Simulation summary

At the MACE-MPA-0 (machine-learned potential) level, Cd2OSe (P3m1) (at 1 GPa) (remark: without LO-TO splitting) shows a top optical phonon of 383 cm-1. According to DFT (PBEsol), Ca2LaO6Ta (C2/m) has a bulk modulus of 139 GPa. At the HSE06 hybrid DFT level, Y2IrSi (Amm2) (-2% uniaxial strain along [001]) shows a lowest optical phonon at the zone centre (negative if imaginary) of 86.27 cm⁻¹. At the DFT (PBEsol) level, NaNbRb2Se4 (I-42m) shows a density of 4.034 g/cm³, a mean distance to the nearest neighbour of 2.722 Å, a lattice constant a of 8.252 Å, a lattice constant c of 7.287 Å and a mean distance from the Rb site to its 14 nearest neighbours of 3.751 Å. According to r2SCAN meta-GGA, AgFe2IO6 (R3) (remark: without LO-TO splitting) has a top optical phonon of 672 cm-1. At the SevenNet-l3i5+D3(BJ) (machine-learned potential) level, copper cyanide (P6mm) shows an energy of formation of 0.39 eV/atom. Experiment gives CuCN (phase not stated) a formation enthalpy of 96.2 kJ/mol (298 K). At the N12 level, AsBa3Cl3 (Pm-3m) (remark: without LO-TO splitting) shows a top optical phonon of 148 cm-1. According to DFT (PBEsol), Li5OP (P4/mmm) (remark: doubtful: the cell is unstable against strain in DFT) has an elastic constant C11 of 123.6 GPa, an elastic constant C12 of 17.34 GPa, an elastic constant C13 of 25.41 GPa, an elastic constant C33 of 99.62 GPa and an elastic constant C44 of -21.43 GPa. According to SevenNet-0 (machine-learned potential), SnZr2 (Cmmm) has an energy of formation of -0.45 eV/atom. According to r2SCAN meta-GGA, LuHfTaO6 (P42nm) has an energy of formation of -3.56 eV/atom. At the r2SCAN meta-GGA level, Al3As4GaMg4O4 (P1) shows a volume of 16.7 Å³/atom. At the r2SCAN meta-GGA level, scheelite-type lutetium vanadate (I41/a) (at 10 GPa) shows a volume of 10.7 Å³/atom. When LuVO4 (I41/amd) at ambient pressure is measured, the volume is 12.80 Å³/atom (298 K, diffraction). According to HSE03, Heusler Pd2ScSn (+1% [001] uniaxial strain) has a density of states within about 0.2 eV of the Fermi level of 0.382 states/eV per atom and a mean Fermi velocity of 6.251 10⁵ m/s. According to DFT (PBEsol), AgAuGeMgS4 (I-4) (remark: doubtful: the cell and its end members may not have kept one structure) has an energy of mixing from MgAg2GeS4 and MgAu2GeS4 in the I-4 structure of -0.073 meV/atom. According to r2SCAN+D3(BJ), Mo2S5TeW (P3m1) (biaxially strained by +0.5% in the (0001) plane) has an energy relative to the unstrained cell of 0.752 meV/atom and a mean in-plane stress, positive in tension of 1.244 GPa. At the r2SCAN+D3(BJ) level, S7Se3Sn3Ti2 (P3m1) shows a calculated band gap of 0.30 eV.